Calculated properties

DFT-PBEsol gives Heusler Co2MnGa ((111)-plane biaxial strain: -2%) a net moment of 1.0 μB/atom. When unstrained Co2MnGa (Fm-3m) is measured, the saturation moment per atom is 1.018 μB (single crystal, 5 K, SQUID magnetometry).
vdW-DF2 predicts that Ru2AlP [P4/mmm] (remark: without LO-TO splitting) has a top optical phonon of 376 cm-1.
DFT-PBEsol gives Cs2InCl5 [I4mm] an elastic constant C33 of 15.07 GPa, an elastic constant C44 of 4.51 GPa, a Poisson's ratio (Hill average) of 0.323, a longitudinal speed of sound in a polycrystal of 2.190 km/s, a transverse speed of sound in a polycrystal of 1.119 km/s and an elastic Debye temperature of 113.9 K.
DFT-r2SCAN predicts that Pb2GeSi9 [P3m1] has a volume of 23 Å³/atom.
DFT-HSE06 gives Y3Mg2Al [P4/mmm] (constrained to the Y3Ag2Al lattice) a density of states within about 0.2 eV of the Fermi level of 0.704 states/eV per atom.
DFT-HSE06 gives zinc blende GaN [F-43m] (under an applied pressure of 8 GPa) a volume of 11 Å³/atom. Measurements on GaN (P63mc) at ambient pressure find a volume of 11.52 Å³/atom (diffraction).
vdW-DF-cx gives Ti3Fe2Ga [P4/mmm] a volume of 13 Å³/atom.
HSEsol gives La6MoO12 [R-3] (+1.5% (10-10) biaxial strain, out-of-plane dimension fixed) a theoretical band gap of 3.7 eV.
SevenNet-l3i5 (machine-learned potential) predicts that NiCuAl2 [P3m1] has a lowest optical phonon at the zone centre (negative if imaginary) of 99.49 cm⁻¹.
DFT-r2SCAN predicts that V2BC [Amm2] has an energy of formation of -0.6 eV/atom.
DFT-PBEsol gives Sc2TiAlC [P4/mmm] an energy of formation of -0.6 eV/atom.
HISS+SOC gives BSbO4 [F-43m] a theoretical smallest direct gap of 5.440 eV.